DFT results

formula	symmetry	functional	remark	result	measured
full-Heusler SnVFe₂	-	r2SCAN+rVV10	-	site-resolved spin magnetic moment of Fe 2.16 μB; site-resolved spin magnetic moment of V 0.00 μB	-
CuFeS2	I-42d	BEEF-vdW	-	site-resolved spin magnetic moment of Fe 3.13 μB	ordered moment 3.85 μB (chalcopyrite, tetragonal, for Fe, powder neutron diffraction)
orthorhombic YFeO3	Pnma	BLYP	-	site-resolved spin magnetic moment of Fe 3.54 μB	-
FeO	Fm3̄m	revTPSS	-	site-resolved spin magnetic moment of Fe 3.35 μB	ordered moment 4.03 μB (for Fe, for the composition Fe₀.₉₉O, at 8 K, by neutron diffraction, on a powder)
L10 PtFe	P4/mmm	r2SCANh	-	site-resolved spin magnetic moment of Fe 3.44 μB; site-resolved spin magnetic moment of Pt 0.39 μB	ordered moment 2.8 μB (for Fe, by neutron diffraction, on a bulk sample)
L12 Ni₃Fe	Pm3̄m	AM05	-	site-resolved spin magnetic moment of Fe 2.83 μB; site-resolved spin magnetic moment of Ni 0.67 μB	ordered moment 3 μB (for Fe, ordered alloy, approximate value, neutron scattering), ordered moment 0.6 μB (for Ni, ordered alloy, neutron diffraction and magnetization)
filled skutterudite Fe₄CaSb₁₂	-	rev-vdW-DF2	-	site-resolved spin magnetic moment of Fe 0.57 μB	-
neodymium orthoferrite (FeNdO₃)	-	HSEsol	4f moments left out	site-resolved spin magnetic moment of Fe 3.94 μB	ordered moment 4.57 μB (for Fe, 43 K, neutron powder diffraction)